Computed values

Within GW (G0W0@PBE), zinc-blende ZnS [F-43m] is found to have a theoretical min. direct gap of 3.120 eV. Experimentally, it has a band gap of 3.6 eV (sphalerite, at Γ). K2CuAs [Cmcm] (at 3 GPa) was studied in DFT-PBE, where its theoretical min. direct gap equals 1.217 eV. Within DFT-PBE, MgGe2ZnO4 [P3m1] is found to have a theoretical min. direct gap of 1.187 eV. Within DFT-r2SCAN, In4Ga3AlN8 [P3m1] (-1.5% biaxial strain in the (11-20) plane, other dimensions held) is found to have a theoretical min. direct gap of 0.284 eV. Within DFT-HSE06, YScIn2N4 [Cm] (+1.5% shear strain between [001] and [010]) is found to have a theoretical min. direct gap of 2.307 eV. Within DFT-PBEsol, AlIn3As4 [P-43m] is found to have a theoretical min. direct gap of 0.200 eV. zincblende gallium mononitride [F-43m] (+0.5% uniaxial strain along [111]) was studied in PBE0@PBE, where its theoretical min. direct gap equals 3.618 eV. Experiment gives unstrained GaN (cubic, F-43m) a band gap of 3.3 eV. Within DFT-PBEsol, Ge5SiN8 [R-3m] (-1.2% uniaxial strain along [1-100]) is found to have a theoretical min. direct gap of 2.036 eV. GaYN2 [P3m1] was studied in DFT-PBE, where its theoretical min. direct gap equals 1.023 eV. Within PBE0, Pb3GeSe4 [Pm-3m] (on the lattice of Ba3GeSe4) is found to have a theoretical min. direct gap of 1.592 eV. c-zirconium oxide was studied in GW (G0W0@PBE), where its theoretical min. direct gap equals 5.185 eV. In experiments on ZrO2 (monoclinic, P21/c), the smallest direct gap is 5.3 eV (electron energy loss spectroscopy). Within r²SCAN+rVV10, PbMgSSe [Pm] is found to have a theoretical min. direct gap of 0.601 eV.